First-principles data

Experimentally, MnTe (P63/mmc) has a band gap of 1.3 eV (roughly, an indirect gap, at liquid-helium temperature, on a bulk sample). At the HSEsol level, MnTe (P63/mmc, No. 194) (uniaxial strain ∥ [11-20]: -1%) (remark: not the ground state) shows a theoretical bandgap of 0.00 eV.
According to DFT (r2SCAN), MoVN2 (Pmm2, No. 25) has a density of states within about 0.2 eV of the Fermi energy of 0.476 states/eV per atom and a ⟨vF⟩ of 3.888 10⁵ m/s.
According to DFT (PBEsol), SnSi2 (P3m1, No. 156) has a volumetric mass density of 3.954 g/cm^3, a mean NN distance of 2.469 Å, a cell parameter a of 4.086 Å, a c of 20.32 Å and an average nearest-neighbor distance at the 4-coordinate Sn site of 2.558 Å.
According to hybrid DFT (HSE06), In3Ga2AlP6 (P3m1) has a theoretical minimum direct energy gap of 1.575 eV.